First-principles data

Task: estimate the SG4 result for monoclinic La2Zn3Al (space group Cm).
Answer: volume 21.6 Å³ per atom

Q: What does B3PW91 give for rhombohedral YLuPdZnO6 (space group R3)?
A: The volume is 11.9 Å³ per atom.

Task: estimate the WC result for CuAl5 (space group P2/m).
Answer: volume 15.3 Å³ per atom

Task: estimate the PET-OMAD-S (machine-learned potential) result for tetragonal Ta2NbRu (space group P4/mmm) (-2.25% (100) biaxial strain).
Answer: volume 16.0 Å³ per atom

Task: estimate the BEEF-vdW result for orthorhombic RbC (space group Immm).
Answer: volume 31.8 Å³ per atom

Task: estimate the GGA-PBEsol result for tetragonal LaAuSb2 (space group P4/nmm).
Answer: volume 25.3 Å³ per atom
Experimentally, it has a volume of 25.66 Å³/atom (diffraction).

Task: estimate the SevenNet-0 (machine-learned potential) result for orthorhombic CsInBr3 (space group Imm2) (-3% (001) biaxial strain).
Answer: volume 46.3 Å³ per atom

Q: What does PET-OMat-S (machine-learned potential) give for MgScAgNi (space group F-43m)?
A: The volume is 17.1 Å³ per atom.